{"formula": "BaCu2Se2", "sg": "Pnma", "xc": "r2SCAN", "remark": "without LO-TO splitting", "highest-frequency Γ mode without LO–TO splitting [cm⁻¹]": 196}
{"formula": "SrTa2O6", "sg": "P4/mmm", "xc": "r2SCAN", "remark": "without LO-TO splitting", "highest-frequency Γ mode without LO–TO splitting [cm⁻¹]": 906}
{"formula": "Ba₄TiP₄", "sg": "P-43n, cubic", "xc": "r2SCAN", "remark": "without LO-TO splitting", "highest-frequency Γ mode without LO–TO splitting [cm⁻¹]": 384}
{"formula": "CmBO3", "sg": "Pnma", "xc": "PBE+U", "remark": "without LO-TO splitting", "highest-frequency Γ mode without LO–TO splitting [cm⁻¹]": 1354}
{"formula": "Be₃O₂F₂", "sg": "Cmc2₁, orthorhombic", "xc": "r²SCAN+rVV10", "remark": "without LO-TO splitting", "highest-frequency Γ mode without LO–TO splitting [cm⁻¹]": 1034}
{"formula": "NaBiTi₂O₆", "sg": "Cmc2₁, orthorhombic", "xc": "r²SCAN+rVV10", "remark": "without LO-TO splitting", "highest-frequency Γ mode without LO–TO splitting [cm⁻¹]": 878}
{"formula": "NaZnP", "sg": "P4/nmm, tetragonal", "xc": "r²SCAN+rVV10", "remark": "without LO-TO splitting", "highest-frequency Γ mode without LO–TO splitting [cm⁻¹]": 305}
{"formula": "Bi2AcO4Cl", "sg": "P4/mmm", "xc": "r²SCAN+rVV10", "remark": "without LO-TO splitting", "highest-frequency Γ mode without LO–TO splitting [cm⁻¹]": 510}
{"formula": "NaAcO2", "sg": "I41/amd", "xc": "r2SCAN", "remark": "without LO-TO splitting", "highest-frequency Γ mode without LO–TO splitting [cm⁻¹]": 356}
{"formula": "MnTiO₃", "sg": "R3c, rhombohedral", "xc": "PBE+U", "remark": "without LO-TO splitting", "highest-frequency Γ mode without LO–TO splitting [cm⁻¹]": 749, "lab value": "MnTiO3 (ilmenite, R-3): highest zone-centre phonon 684 cm⁻¹ (ceramic, 300 K, Raman spectroscopy)"}
{"formula": "Li₃BN₂", "sg": "C2/m, monoclinic", "xc": "r2SCAN", "remark": "without LO-TO splitting", "highest-frequency Γ mode without LO–TO splitting [cm⁻¹]": 1726}
{"formula": "Li2FeO3", "sg": "Cc", "xc": "PBEsol+U", "remark": "without LO-TO splitting", "highest-frequency Γ mode without LO–TO splitting [cm⁻¹]": 622}
{"formula": "SbTeI", "sg": "P3m1, trigonal", "xc": "r²SCAN+rVV10", "remark": "without LO-TO splitting", "highest-frequency Γ mode without LO–TO splitting [cm⁻¹]": 181}
{"formula": "Sn₂ClF₇", "sg": "P4mm, tetragonal", "xc": "r²SCAN+rVV10", "remark": "without LO-TO splitting", "highest-frequency Γ mode without LO–TO splitting [cm⁻¹]": 715}
{"formula": "RbNa2As", "sg": "Fm-3m", "xc": "r2SCAN", "remark": "without LO-TO splitting", "highest-frequency Γ mode without LO–TO splitting [cm⁻¹]": 151}
{"formula": "Cs₂KP", "sg": "P6₃/mmc, hexagonal", "xc": "r²SCAN+rVV10", "remark": "without LO-TO splitting", "highest-frequency Γ mode without LO–TO splitting [cm⁻¹]": 159}
{"formula": "SCl₄", "sg": "P-1, triclinic", "xc": "r²SCAN+D4", "remark": "without LO-TO splitting", "highest-frequency Γ mode without LO–TO splitting [cm⁻¹]": 454}
{"formula": "CdIn₂Se₄", "sg": "I-42m, tetragonal", "xc": "r²SCAN+rVV10", "remark": "without LO-TO splitting", "highest-frequency Γ mode without LO–TO splitting [cm⁻¹]": 218}
{"formula": "Lu(OH)Cl₂", "sg": "P2₁/m, monoclinic", "xc": "r²SCAN+D4", "remark": "without LO-TO splitting", "highest-frequency Γ mode without LO–TO splitting [cm⁻¹]": 3712}
{"formula": "AuMo2S4Br", "sg": "Pmm2", "xc": "r²SCAN+rVV10", "remark": "without LO-TO splitting", "highest-frequency Γ mode without LO–TO splitting [cm⁻¹]": 472}
{"formula": "Rb₂NaGaAs₂", "sg": "Ibam, orthorhombic", "xc": "r2SCAN", "remark": "without LO-TO splitting", "highest-frequency Γ mode without LO–TO splitting [cm⁻¹]": 220}
{"formula": "Sr4Ta2O9", "sg": "P321", "xc": "HSE06", "remark": "without LO-TO splitting", "highest-frequency Γ mode without LO–TO splitting [cm⁻¹]": 831}
{"formula": "RaBaHf₂O₆", "sg": "Fm-3m, cubic", "xc": "HSE06", "remark": "without LO-TO splitting", "highest-frequency Γ mode without LO–TO splitting [cm⁻¹]": 804}
{"formula": "LiLa(CN₂)₂", "sg": "P2₁/m, monoclinic", "xc": "r2SCAN", "remark": "without LO-TO splitting", "highest-frequency Γ mode without LO–TO splitting [cm⁻¹]": 2076}